Calculated properties

compound, symmetry, case, measured, functional, remark, result
CuS2Sc, P3m1, -2.4% strain applied along the [0001] axis, unstrained CuS2Sc (P3m1): smallest direct gap 2.3 eV (optical absorption), PBEsol0, -, calculated minimum direct band gap 3.322 eV
GeMgN2, P3m1, under 4 GPa, -, DFT (PBEsol), without LO-TO splitting, top zone-centre optical mode 835 cm^-1
Ag3Cu2NiSn2, Pmm2, -1.5% biaxial strain parallel to (010), -, PET-OMat-S (machine-learned potential), -, volume per atom 16.6 A^3/atom
La2O2Se, P-3m1, "(10-10)-plane biaxial strain: +1%, cell clamped out of plane", -, HSE06@PBE, -, calculated minimum direct band gap 3.875 eV
Sr2RhO4, I4/mmm, -, "a = 3.85, c = 12.9 Å (K2NiF4 type, sample not phase-pure, X-ray diffraction)", DFT (PBE), -, lattice parameter a 3.926 angstrom; c lattice constant 12.75 angstrom; volumetric mass density 5.782 g/cc; average nearest-neighbour interatomic distance 2.132 angstrom
HgMg5Se2Te4, P3m1, -, -, DFT (PBEsol), -, volumetric mass density 4.382 g/cc; average nearest-neighbour interatomic distance 2.684 angstrom; lattice parameter a 4.464 angstrom; c lattice constant 21.75 angstrom; mean bond length between the Mg site and its 4 nearest neighbours 2.730 angstrom
4H-SZn, -, relaxed from P63mc, "SZn (phase not stated): static permittivity 8.37 (single crystal, eps11 component)", DFT (PBEsol), -, ε_s 8.9
stishovite (O2Si), -, -, "optical gap 8.75 eV (single crystal, 290 K, optical absorption threshold)", HSE06@PBE, -, calculated bandgap energy 7.51 eV
WMoS4, P-6m2, at 1.5 GPa, -, PET-OMAD-S+D3(BJ) (machine-learned potential), -, volume per atom 16.1 A^3/atom
WMo2S4TeSe, -, sheet, -, revPBE, doubtful, ionization potential 5.10 eV
ClGaLiN, R3m, -, -, PBE+D3(BJ), without LO-TO splitting, top zone-centre optical mode 555 cm^-1
AlGa4In2ScSe12, P1, -, -, DFT (r2SCAN), -, volume per atom 24.3 A^3/atom
Ba4Zn2AsPBi2, Cm, -, -, DFT (PBE), -, electron effective mass m* 0.45 m_0
Cu2PdSn, P21/m, +1% biaxial strain in the (001) plane, -, DFT (PBEsol), -, volume per atom 14.6 A^3/atom
CsCl-type BrCs, -, -, -, PBEsol+D3, -, electron effective mass m* 0.30 m_0
AlNi2Sb, P4mm, -3% biaxial strain parallel to (100), -, MACE-MPA-0 (machine-learned potential), -, volume per atom 14.8 A^3/atom
α-N4Si3, -, -, formation enthalpy -850.9 kJ/mol (α), r2SCAN+D4, -, formation energy -1.34 eV atom⁻¹
AuIn3, C2/m, -2.25% biaxial strain parallel to (001), -, DFT (r2SCAN), doubtful, mean Fermi speed 10.31 10⁵ m/s
S2Ti, P-3m1, -, volume 18.96 Å³/atom (diffraction), DFT (LDA), -, volume per atom 17.4 A^3/atom
AgNO2, Imm2, -1.2% strain applied along the [100] axis, -, r2SCAN+D3(BJ), doubtful, d_min(O–first shell) 1.251 angstrom; longest O bond length in the first coordination shell 1.251 angstrom
SnCdO2, Cm, -, -, GW (G0W0@PBEsol), -, calculated minimum direct band gap 2.242 eV
Al4P2AsSb, P-42m, "-3.6% uniaxial strain along [110], other dimensions held", -, MACE-MPA-0 (machine-learned potential), without LO-TO splitting, top zone-centre optical mode 404 cm^-1
Ge2PdPt3Si2, Pm, -0.8% strain applied along the [001] axis, -, DFT (r2SCAN), -, longest Ge bond length in the first coordination shell 2.964 angstrom; average transverse strain 0.285 %
CoPdSi2, P2_1, +2% biaxial strain parallel to (001), -, DFT (PBEsol), -, longest Co bond length in the first coordination shell 2.927 angstrom; lattice strain perpendicular to the (001) planes -2.290 %